Formula & Space group & lab value & Functional & Remark & Result \\
\hline
Li1 Nd1 S2(0001) surface & R3̄m & - & r²SCAN+rVV10 & 4f levels left out & valence band maximum below the vacuum level 5.14 eV \\
Ba1 F6 Si1 & R3̄m & - & QSGW & - & lowest direct quasiparticle bandgap at the QSGW level 14.85 eV \\
Cu1 Ga3 P2 Se2 & P4̄m2 & - & HSE06 with spin-orbit coupling where it matters, averaged at 300 K, over all directions & - & average hole effective mass (HSE06) 0.69 m0 \\
Na3Cd2SbO6 & C2/m & - & HISS & - & calculated electronic band gap at the HISS level 4.09 eV; calculated difference between the lowest direct and fundamental band gaps (E_dir − Eg) in HISS 0.13 eV \\
Gd1 O6 Sc1 Te1 & P321 & - & DFT-r2SCAN & - & mean specific surface energy of the Wulff polyhedron 1.29 J m-2; percentage of total facet area from the dominant form in the equilibrium morphology 59 %; flatness of the crystal's equilibrium form 1.06; particle elongation (Gibbs–Wulff construction) 1; particle sphericity from the Wulff construction 0.95; energy of formation of a 5 nm nanocrystal -2.588 eV/atom \\
Be2 Si2 Sm1 & I4/mmm & - & DFT-r2SCAN & - & atomic volume 15.2 Å3/atom \\
Cu1 Nd3 S7 Si1 & P6₃ & - & DFT-r2SCAN & - & ε_elec from r2SCAN 6.78 \\
TlCa2NbO6 & P21/c & - & DFT-PBEsol & - & magnetic moment per atom 0.00 μB/atom \\
Be1 N1 Na1 & I4₁/acd & - & DFT-r2SCAN & - & atomic volume 10.8 Å3/atom \\
F10 Rb1 Y3 & Fm3̄m & F10 Rb1 Y3 (P63mc): volume = 13.91 Å³/atom (293 K, diffraction) & DFT-r2SCAN & - & atomic volume 13.9 Å3/atom \\
Au1 Cu3 I4(111) surface & P4̄3m & - & r²SCAN+rVV10 & - & γ_surf 0.18 J m-2 \\
As8 Bi23 Mo1 Se1 Te23 & P1 & - & r²SCAN+rVV10 & - & density ρ 7.60 g/cm³; E_compound − E_competing phases 103 meV atom⁻¹; E_coh 2.79 eV/atom \\